{"formula": "chalcopyrite MgSiN₂", "xc": "DFT (LDA)", "average volume per atom [Å³/atom]": 10.4}
{"formula": "Ti₃Ir₂Si₃", "sg": "P6̄2m, hexagonal", "xc": "DFT (PBEsol)", "electrical resistivity at 300 K [μΩ-cm]": 55.7}
{"formula": "Sn₆SiO₈", "sg": "F4̄3m, cubic", "case": "+2.25% shear strain between [110] and [001]", "xc": "DFT (PBEsol)", "remark": "doubtful: the cells may differ in a second way, such as a distortion that only some of them made, so their differences needn't come from the stated change", "n_avg (long-wavelength limit, mean over directions)": 2.392}
{"formula": "ordered AlP₀.₅Sb₀.₅", "sg": "C2/m, monoclinic", "case": "on the lattice of Ga2PSb", "xc": "HSE12s", "lowest zone-centre optic mode frequency (negative when imaginary) [1/cm]": 83.70}
{"formula": "PtAuAgZn", "sg": "P4mm, tetragonal", "xc": "rSCAN", "DOS within ~0.2 eV of E_F [states/eV per atom]": 0.254, "mean Fermi velocity ⟨v_F⟩ [10⁵ m/s]": 10.59}
{"formula": "Sc₆Pt₄AlGa", "sg": "C2/m, monoclinic", "xc": "SOGGA", "DOS within ~0.4 eV of E_F [states/eV per atom]": 0.586, "ΔE_mix vs. Immm Sc₃Pt₂Al and Immm Sc₃Pt₂Ga [meV atom⁻¹]": 0.914}
{"formula": "KTaO3", "sg": "Pm-3m", "case": "started as Pm-3m", "xc": "DFT (r2SCAN)", "Poisson's ratio (Voigt–Reuss–Hill average)": 0.236, "longitudinal acoustic velocity (polycrystalline average) [km/s]": 7.480, "speed of sound (shear waves, polycrystal) [km/s]": 4.399, "Debye characteristic temperature from elastic data [K]": 621.2, "measured": "Poisson's ratio = 0.27, Debye temperature = 594 K (cubic perovskite, from elastic constants)"}
{"formula": "ordered In₀.₅Al₀.₅Se", "sg": "Cm, monoclinic", "xc": "DFT (r2SCAN)", "average volume per atom [Å³/atom]": 27.7}
{"formula": "Y₂ScAg", "sg": "P4mm, tetragonal", "case": "on the lattice of Y2ScZn", "xc": "r²SCAN+SOC", "DOS within ~0.2 eV of E_F [states/eV per atom]": 1.468, "mean Fermi velocity ⟨v_F⟩ [10⁵ m/s]": 2.295}
{"formula": "YScCdAg", "sg": "P4mm", "xc": "SCAN+rVV10", "DOS within ~0.2 eV of E_F [states/eV per atom]": 0.657, "mean Fermi velocity ⟨v_F⟩ [10⁵ m/s]": 4.301}
{"formula": "SiP", "sg": "R-3m", "xc": "DFT (LDA)", "remark": "doubtful: it includes the strain energy of another functional's geometry", "formation energy from the elements [eV per atom]": -0.13, "measured": "SiP (Cmc21): formation enthalpy = -62 kJ/mol, or -0.321 eV/atom (298 K, relative to white phosphorus)"}
{"formula": "NbRhGe", "sg": "F-43m", "xc": "PET-OMAD-S (machine-learned potential)", "longitudinal acoustic velocity (polycrystalline average) [km/s]": 5.810, "speed of sound (shear waves, polycrystal) [km/s]": 2.993, "Debye characteristic temperature from elastic data [K]": 386.9}
{"formula": "CrRh₂", "sg": "P6₃/mmc, hexagonal", "case": "+2% biaxial strain in the (11-20) plane", "xc": "r²SCAN+rVV10", "DOS within ~0.2 eV of E_F [states/eV per atom]": 0.781, "strain-induced change in total energy [meV atom⁻¹]": 17.53, "average in-plane normal stress (+ tensile, − compressive) [GPa]": 10.51}
{"formula": "KLa₂NbO₆", "sg": "C2/m, monoclinic", "case": "-2% biaxial strain in the (001) plane", "xc": "hybrid DFT (HSE06)", "distance from K to its farthest first-shell neighbor [Å]": 2.972, "relative change in the (001) interplanar spacing [%]": 1.791}
{"formula": "MoIr", "sg": "P4/mmm, tetragonal", "xc": "DFT (PBEsol)", "lowest zone-centre optic mode frequency (negative when imaginary) [1/cm]": 142.8}
{"formula": "Ga3PSb2", "sg": "P3m1", "case": "at 2 GPa", "xc": "mBEEF", "average volume per atom [Å³/atom]": 25.1}
{"formula": "L12 FePt3", "sg": "Pm-3m", "case": "+3% uniaxial strain along [110], other dimensions held", "xc": "TPSS", "remark": "not the ground state", "magnetic moment [Bohr magnetons per atom]": 1.10, "measured": "unstrained Fe0.25Pt0.75 (alloy, Fm-3m): saturation moment per atom = 0.94 μB (4.2 K, magnetization)"}
{"formula": "Rb₂PdH₆", "sg": "Fm3̄m, cubic", "xc": "DFT (PBEsol)", "formation energy from the elements [eV per atom]": -0.28}
{"formula": "SrAg2S2", "sg": "P-3m1", "xc": "DFT (LDA)", "formation energy from the elements [eV per atom]": -1.06}
{"formula": "ordered Hf₀.₅Ti₀.₅C", "sg": "Pmmn, orthorhombic", "xc": "AM05", "formation energy from the elements [eV per atom]": -0.90}
{"formula": "SrHfO₃", "sg": "Imma, orthorhombic", "xc": "DFT (r2SCAN)", "average volume per atom [Å³/atom]": 13.7}
{"formula": "Y₃N₂", "sg": "P3̄m1, trigonal", "xc": "DFT (LDA)", "average volume per atom [Å³/atom]": 17.5}
{"formula": "ordered NiAl₁.₅In₀.₅", "sg": "Pn3̄m, cubic", "xc": "HISS", "highest zone-center phonon frequency of the computed cell [1/cm]": 296.6, "ΔE_mix vs. Fm3̄m NiIn₂ and Fm3̄m NiAl₂ [meV atom⁻¹]": 61.60}
{"formula": "MoTaW₄", "sg": "Cmmm, orthorhombic", "xc": "optB86b-vdW", "formation energy from the elements [eV per atom]": -0.06}
{"formula": "Zn₃Cd₃SeTe₅", "sg": "P3m1, trigonal", "xc": "PET-MAD-S 1.6 (machine-learned potential)", "lowest zone-centre optic mode frequency (negative when imaginary) [1/cm]": 20.94, "mean phonon thermal conductivity κ_ph at a temperature of 300 K [W/(m K)]": 2.954, "basal-plane (⊥ c) lattice thermal conductivity at room temperature [W/(m K)]": 2.990, "c-axis component of the lattice thermal conductivity tensor at room temperature [W/(m K)]": 2.883, "lattice thermal conductivity (κ_xx + κ_yy + κ_zz)/3 at room temperature with one isotope per element [W/(m K)]": 2.997}
{"formula": "In3BO3", "sg": "P63/m", "xc": "MACE-MPA-0+D3(BJ) (machine-learned potential)", "remark": "doubtful: it relaxed to a cell whose proportions differ from the given one's by over 8%", "formation energy from the elements [eV per atom]": -1.49}
{"formula": "Lu₂Sc₂S₃O₄", "sg": "Amm2, orthorhombic", "xc": "DFT (r2SCAN)", "formation energy from the elements [eV per atom]": -3.07}
{"formula": "NbCoNiAl", "sg": "F4̄3m, cubic", "case": "+2% uniaxial strain along [111], other dimensions held", "xc": "DFT (PBEsol)", "DOS within ~0.2 eV of E_F [states/eV per atom]": 1.016, "mean Fermi velocity ⟨v_F⟩ [10⁵ m/s]": 2.088, "spin polarization near the Fermi level [%]": -19.78, "largest local spin magnetic moment μ_spin [μB]": 0.469, "strain-induced change in total energy [meV atom⁻¹]": 4.871, "uniaxial stress (+ tensile, − compressive) [GPa]": 5.396}
{"formula": "NbF₄", "sg": "I4/mmm, tetragonal", "case": "+2% uniaxial strain along [100], other dimensions held", "xc": "rVV10", "calculated band gap E_g [eV]": 0.00}
{"formula": "Sc₂InN₃", "sg": "P3̄m1, trigonal", "case": "-3.6% biaxial strain in the (0001) plane", "xc": "TM", "average volume per atom [Å³/atom]": 11.2}
{"formula": "Au2PdSn", "sg": "I-4m2", "xc": "DFT (LDA)", "calculated band gap E_g [eV]": 0.00}
{"formula": "ScMo₅", "sg": "C2/m, monoclinic", "case": "-0.75% biaxial strain in the (001) plane", "xc": "hybrid DFT (HSE06)", "calculated band gap E_g [eV]": 0.00}